Simulation summary

Q: What does r²SCAN give for Ca3Mg (Pm-3m)?
A: The mean atomic volume is 36.8 Å^3/atom.

Q: What does PBEsol+DMFT at 600 K with a fixed double counting, paramagnetic give for orthorhombic Fe3O4 (Imma) (double counting: fixed, kelvin: 600)?
A: The largest long-lived local moment along one axis in paramagnetic DMFT is 4.0 μ_B and the maximum DMFT instantaneous local moment √⟨m_z²⟩ is 4.09 μ_B.

Task: estimate the r²SCAN result for monoclinic Ni3Si3Ta4V2 (Pm).
Answer: density ρ 11.08 g/cc and crystal binding energy relative to isolated atoms 6.27 eV atom⁻¹

Q: What does GGA-PBEsol give for Ba2EuTaO6 (R-3)?
A: The Hubbard-I promotion energy of an f electron into empty conduction states is 7.2 eV.

Q: What does r²SCAN give for monoclinic Ba2GeSe4 (P21/m)?
A: The shear modulus μ is 14 GPa and the elastic modulus (E) is 36 GPa.

Q: What does r2SCAN+rVV10 give for orthorhombic Cs2Se (Fdd2)?
A: The magnetic moment per atom is 0.00 μ_B/atom.

Q: What does r2SCAN+U give for cryolite-type CrF6Na3?
A: The density ρ is 3.21 g/cc and the energy relative to the most stable decomposition products is -40 meV atom⁻¹.

Q: What does r²SCAN give for GdTa4C5 (I4/m)?
A: The shear modulus μ is 196 GPa and the elastic modulus (E) is 477 GPa.

Task: estimate the r2SCAN+rVV10 result for tetragonal Cl4CrRb2 (P42/mnm).
Answer: maximum atomic magnetic moment μ_max 3.32 μ_B, spontaneous magnetization 0.00 T and magnetic energy difference ΔE = E_other − EFM (lowest-energy other order) 0.0 meV per magnetic atom
When Cl4CrRb2 (K2NiF4 type, I4/mmm) is measured, the ordered moment is 3.8 μB (for Cr, 4.3 K, neutron scattering). When Cl4CrRb2 (phase not stated) is measured, the saturation magnetisation is 0.227 T.

Task: estimate the r2SCAN+rVV10 with independent particles and HSE06's gap result for monoclinic Cl2Pd3S3Se (Cm) (gap: HSE06, wavelength: 2000, thickness: 500).
Answer: electronic contribution to the relative permittivity at the independent-particle level 9.83

Q: What does r2SCAN+rVV10 give for monoclinic InO4Pa (C2/c) (gap: HSE06, wavelength: 589, thickness: 500)?
A: The computed Kane energy EP of the lowest direct interband transition is 0.12 eV.

Q: What does r2SCAN+U give for tetragonal AsCrO5 (P4/n)?
A: The magnetic moment per atom is 0.14 μ_B/atom.

Task: estimate the r²SCAN result for Zn2AuGaO4 (P-3m1).
Answer: computed band gap Eg 0.00 eV

Task: estimate the r²SCAN result for hexagonal Ni6Sn6Y (P6/mmm).
Answer: density ρ 8.85 g/cc, energy relative to the most stable decomposition products 81 meV atom⁻¹, crystal binding energy relative to isolated atoms 4.22 eV atom⁻¹ and electronic DOS g(EF) 0.40 per eV per atom

Task: estimate the PBEsol+DMFT at 600 K result for MnIn2GaO6 (P-6m2) (double counting: following, kelvin: 600).
Answer: relative spectral weight of the magnetic ions at the poorer edge of that gap 61 %

Q: What does GGA-PBE give for orthorhombic ClCrPbS2 (Pnma)?
A: The computed band gap Eg is 0.33 eV.

Task: estimate the r²SCAN result for orthorhombic Co2Lu6Sn (Immm).
Answer: mean atomic volume 23.1 Å^3/atom

Q: What does r2SCAN+U give for tetragonal FeO (P42/m)?
A: The density ρ is 3.56 g/cc and the energy relative to the most stable decomposition products is 154 meV atom⁻¹.
Experimentally, FeO (wüstite, NaCl type, Fm-3m) has a density of 5.7 g/cm³ (iron-deficient Fe1-xO).

Q: What does r2SCAN+rVV10 give for monoclinic AuCs4CuSb2 (C2/m)?
A: The mean atomic volume is 39.8 Å^3/atom.

Task: estimate the r²SCAN result for cubic CuF6K3 (Fm-3m).
Answer: mean atomic volume 16.2 Å^3/atom

Q: What does r²SCAN give for tetragonal Co2MnNPt (P4/mmm)?
A: The formation energy is -0.28 eV atom⁻¹.

Task: estimate the r2SCAN+D4 result for monoclinic BiI6La2Li (Cm).
Answer: density ρ 5.42 g/cc

Task: estimate the r2SCAN+rVV10 result for MgTi2S4 (R3m) (remark: the magnetic order is undecided).
Answer: maximum atomic magnetic moment μ_max 0.77 μ_B, spontaneous magnetization 0.00 T, magnitude of the spin polarisation of the Fermi-level density of states 0.0 % and magnetic energy difference ΔE = E_other − EFM (lowest-energy other order) 0.0 meV per magnetic atom

Q: What does r²SCAN give for half-Heusler PtSnTi?
A: The QTAIM atomic charge q(Pt) is -1.91 e.

Q: What does HSE give for tetragonal FeMoO6Sr2 (I4/mmm)?
A: The Eg^HSE06 is 0.00 eV.
Measurements on FeMoO6Sr2 (I4/mmm) find a band gap of 0 eV (a metal, no gap).

Task: estimate the HSE result for BaSm3Fe4O11 (Pm).
Answer: formation energy -2.53 eV atom⁻¹

Q: What does r2SCAN+U give for KMn2F6 (Ima2)?
A: The formation energy is -2.92 eV atom⁻¹.

Q: What does r2SCAN+U give for rhombohedral Cs3F9W2 (R3m)?
A: The formation energy is -2.76 eV atom⁻¹.

Task: estimate the r²SCAN result for tetragonal Au2InLaSi (I4mm).
Answer: shear modulus μ 33 GPa and elastic modulus (E) 89 GPa

Q: What does r2SCAN+U give for triclinic CoLi2O8W2 (P-1)?
A: The maximum atomic magnetic moment μ_max is 2.61 μ_B, the spontaneous magnetization is 0.00 T and the magnetic energy difference ΔE = E_other − EFM (lowest-energy other order) is -3 meV per magnetic atom.

Q: What does GGA-PBE give for rhombohedral Co3Cr5O12 (R3)?
A: The density ρ is 5.58 g/cc, the energy relative to the most stable decomposition products is 29 meV atom⁻¹ and the crystal binding energy relative to isolated atoms is 5.26 eV atom⁻¹.

Task: estimate the GGA-PBEsol result for trigonal AgF6Pb2Tl (P3m1).
Answer: mean atomic volume 17.4 Å^3/atom